Calculated properties

PbCl<sub>2</sub> (lead(II) chloride) (space group P2<sub>1</sub>/m), +0.5% biaxial strain in the (100) plane / SevenNet-l3i5 (machine-learned potential) / wavenumber of the lowest-lying optical phonon at the Brillouin zone centre (negative if imaginary) 33.54 1/cm
L10 VIr (space group P4/mmm) / r²SCAN-L / heat of formation -0.51 eV atom⁻¹
TiWSeTe3 (space group P3m1) / MS1 / D(E) averaged from about 0.2 eV below to about 0.2 eV above E<sub>F</sub> 0.226 states/eV per atom
AlN (space group F-43m), at 6 GPa / DD-r²SCANH / calculated minimum direct band gap 6.761 eV [measured: AlN (F-43m): smallest direct gap 5.93 eV (film, spectroscopic ellipsometry)]
Rb<sub>2</sub>NaLi<sub>3</sub>H<sub>6</sub> (space group C2) / DD-RSH-CAM+SOC / calculated E<sub>gap</sub> 5.12 eV
NbV2In3 (space group C2/m) / r²SCAN / D(E) averaged from about 0.2 eV below to about 0.2 eV above E<sub>F</sub> 0.769 states/eV per atom
NbIr (space group Cmmm) / PBEsol (remark: without LO-TO splitting) / top zone-centre optical mode 222 1/cm
WTiSiGe<sub>3</sub> (space group Cm) / HSE06 (remark: doubtful: it includes the strain energy of another functional's geometry) / heat of formation -0.18 eV atom⁻¹
TiPtZn (space group P4/nmm) / PET-MAD-S 1.6 (machine-learned potential) / Voigt–Reuss–Hill shear modulus 35.89 GPa / aggregate Young's modulus Y (VRH) 98.34 GPa / elastic modulus C<sub>11</sub> 150.8 GPa / elastic modulus C<sub>12</sub> 137.9 GPa / elastic modulus C<sub>13</sub> 84.48 GPa / elastic modulus C<sub>33</sub> 219.1 GPa
HfScNi4Si4 (space group Cmmm) / LDA / D(E) averaged from about 0.4 eV below to about 0.4 eV above E<sub>F</sub> 0.591 states/eV per atom / mixing enthalpy with respect to I4/mmm ScNi<sub>2</sub>Si<sub>2</sub> and I4/mmm HfNi<sub>2</sub>Si<sub>2</sub> -1.186 meV atom⁻¹
Li<sub>2</sub>CaTiO<sub>4</sub> (space group I-42m) / r²SCAN / heat of formation -2.94 eV atom⁻¹
CdHgZn<sub>2</sub>Se<sub>4</sub> (space group P-42m) / HSE06 / calculated minimum direct band gap 1.300 eV / harmonic mean of the directional hole effective masses 0.226 m_0
CuBiS2 (space group Pnma), -1.6% uniaxial strain along [001] / SOGGA / calculated minimum direct band gap 0.593 eV [measured: unstrained CuBiS2 (Pnma): band gap 1.65 eV]
LaIrGa<sub>5</sub> (space group P4/mmm) / r²SCAN / volume per atom 19.5 Å³/atom
Nb<sub>6</sub>Al<sub>2</sub>InC<sub>3</sub> (space group Cm) / PET-MAD-S 1.6 (machine-learned potential) / transverse acoustic velocity v<sub>T</sub> in polycrystalline form 3.733 km/s / Debye characteristic temperature from elastic data 501.3 K
D019 Ni<sub>3</sub>Sn, -0.8% biaxial strain in the (10-10) plane / r²SCAN / volume per atom 12.4 Å³/atom [measured: unstrained Ni3Sn (P63/mmc): volume 12.89 Å³/atom (diffraction)]
Al2AsSb (space group Pmm2) / r²SCAN / calculated E<sub>gap</sub> 0.91 eV
La2AlSi (space group Pmc21) / vdW-DF3-opt2 / D(E) averaged from about 0.2 eV below to about 0.2 eV above E<sub>F</sub> 0.992 states/eV per atom
V<sub>9</sub>Ti<sub>2</sub>Re (space group Cmmm), +3% biaxial strain in the (010) plane, other dimensions held / HSE06 / calculated E<sub>gap</sub> 0.00 eV
Mg3CdHgSeTe4 (space group Cm) / PBEsol / harmonic mean of the directional hole effective masses 0.275 m_0 / maximum zone-centre vibrational frequency of the computational cell 278.8 1/cm / mixing enthalpy with respect to Imm2 Cd<sub>4</sub>HgSeTe<sub>4</sub> and Imm2 Mg<sub>4</sub>HgSeTe<sub>4</sub> -2.884 meV atom⁻¹
NbCu<sub>3</sub> (space group Pm-3m) / rVV10 / D(E) averaged from about 0.2 eV below to about 0.2 eV above E<sub>F</sub> 1.780 states/eV per atom / average Fermi velocity 1.974 10⁵ m/s
CaFe2Al3 (space group P4/mmm) / HSE06 (remark: without LO-TO splitting) / top zone-centre optical mode 346 1/cm
Cd<sub>2</sub>Mg<sub>3</sub>STe<sub>4</sub> (space group R3m) / AM05 / calculated minimum direct band gap 0.869 eV
Ba<sub>4</sub>SrTe<sub>5</sub> (space group R-3m), +3.6% uniaxial strain along [0001], other dimensions held / SevenNet-0 (machine-learned potential) / wavenumber of the lowest-lying optical phonon at the Brillouin zone centre (negative if imaginary) 25.18 1/cm